Formula	Symmetry	Case	Theory	Remark	Result	observed
Th2N2Te	P42/nmc	-	DFT-r2SCAN	-	magnetic moment 0.0 μB/atom	-
TiSn2	Fddd	-	r2SCAN+rVV10	-	magnetic moment 0.0 μB/atom	-
CaAl2O4	P21/m	-	DFT-HSE06	-	volume 10 Å³/atom	CaAl2O4 (P21/c): volume = 12.76 Å³/atom (diffraction)
bismuth thorium oxide (Bi2ThO5)	C2/m	-	r2SCAN+U	-	density 9.16 g/cm³	-
Ta6NiPd	Pm-3	-	DFT-r2SCAN	-	magnetic moment 0.0 μB/atom	-
Y2Ge2O7	P41212	-	DFT-HSE06	-	magnetic moment 0.0 μB/atom	-
TiGeO4	P2/c	-	DFT-r2SCAN	-	density 5.27 g/cm³; energy above competing phases 30 meV/atom; cohesive energy 5.86 eV/atom	-
yttrium lead germanide (YPb2Ge)	Cmcm	-	DFT (LDA)	-	magnetic moment 0.0 μB/atom	-
LaAg35	P-6m2	(10-10) surface	DFT-r2SCAN	-	surface energy 0.9 J/m2	-
rubidium titanium oxide (Rb2Ti2O5)	C2/m	-	r2SCAN+U	-	volume 17 Å³/atom	-
MgNiScTaO6	R3	-	r2SCAN+U	without LO-TO splitting	highest zone-center phonon 786 cm-1	-
Hf2W3Al intermetallic	R-3m	(10-11) facet	DFT-r2SCAN	-	surface energy 2.7 J/m2	-
lithium barium antimonide (LiBaSb)	P63/mmc	-	DFT-HSE06	-	calculated band gap 1.3 eV	-
CsCl-type LuIr	-	(110) facet	DFT-r2SCAN	-	work function 4.0 eV	-
Ba3Pd2Te	Cmmm	-	r2SCAN+rVV10	-	volume 36 Å³/atom	-
Ti9(SH)S17	P3m1	-	DFT-r2SCAN	-	formation energy -1.4 eV/atom	-